Computed values

Task: estimate the HSE06 hybrid DFT result for enargite-type Cu3PSe4.
Answer: theoretical band gap 1.10 eV
Experiment gives Cu3PSe4 (Pmn21) a band gap of 1.35 eV (optical band gap).

Task: estimate the r2SCAN meta-GGA result for PbGeO3 [R-3, rhombohedral].
Answer: density 6.76 g/cm³, energy above competing phases -19 meV/atom and cohesive energy 4.69 eV/atom
Experiment gives PbGeO3 (phase not stated) a density of 6.54 g/cm³ (single crystal).

Q: What does r2SCAN meta-GGA give for CaNiO3 [Pnma]?
A: The magnetic moment is 0.00 μB/atom.

Q: What does r2SCAN+rVV10 give for CsCoPdF5 [Imma, orthorhombic]?
A: The formation energy is -2.21 eV/atom.